Computed values

[revTPSS] ScAl2 (P6_3/mmc): volume per atom = 17.8 Å3/atom
[rev-vdW-DF2] tin monosulfide (SnS) (Cmc2_1): volume per atom = 24.6 Å3/atom [experiment: SnS (Pnma): volume 24.31 Å³/atom (diffraction)]
[r²SCAN] T′-lanthanum cuprate, -0.75% biaxial strain in the (100) plane: volume per atom = 14.2 Å3/atom [experiment: unstrained La2CuO4 (Cmce): volume 13.63 Å³/atom (diffraction)]
[rVV10] PNO2F6 (C2/m), at 1 GPa: volume per atom = 11.4 Å3/atom
[HSE06] MgRbCl3 (Pm-3m): volume per atom = 25.3 Å3/atom [experiment: MgRbCl3 (P63/mmc): volume 25.54 Å³/atom (diffraction)]
[optPBE-vdW] ordered Ge0.4Sn0.6 (R3m): volume per atom = 31.7 Å3/atom
[rVV10] ordered SnTeS0.25Se0.75 (Cm): volume per atom = 29.1 Å3/atom
[optPBE-vdW] c-boron phosphide: volume per atom = 11.9 Å3/atom [experiment: volume 11.77 Å³/atom (diffraction)]
[PBEsol] SrCu2GeS3Se (P1): volume per atom = 21.0 Å3/atom
[SCAN] Ti2Au (I4/mmm): volume per atom = 16.7 Å3/atom
[rVV10] ZnN6 (P21/c), -1.5% uniaxial strain along [010]: volume per atom = 13.8 Å3/atom
[PBEsol] Hf2Nb2CN3 (Cmmm): volume per atom = 11.2 Å3/atom
[r2SCAN+rVV10] MgZr3O (Pm-3m): volume per atom = 18.2 Å3/atom
[PBEsol+U] cubic BaFeO3: volume per atom = 12.2 Å3/atom [experiment: BaFeO3 (R3m): volume 13.08 Å³/atom (293 K, diffraction)]
[r2SCAN+D4+SOC] TeAsI (P2_1/m): volume per atom = 33.4 Å3/atom
[HSE06] Rb2PdF5 (P4/mmm), -1.2% biaxial strain in the (100) plane: volume per atom = 19.8 Å3/atom